Q: What does r2SCAN+SOC give for NaGeSb (space group P6_3mc, no. 186)?
A: The atomic volume is 27.9 A^3/atom.

Q: What does HSE06 hybrid DFT give for Ca2GaSn (space group P4/mmm, no. 123)?
A: The bulk elastic modulus is 38 GPa.

Task: estimate the HSE06 hybrid DFT result for Nb8Au (space group I4/mmm, no. 139).
Answer: calculated energy gap 0.00 eV

Task: estimate the r2SCAN+SOC result for PtTe2 (platinum ditelluride) (space group Pnnm, no. 58).
Answer: atomic volume 26.1 A^3/atom
When PtTe2 (P-3m1) is measured, the volume is 24.43 Å³/atom (diffraction).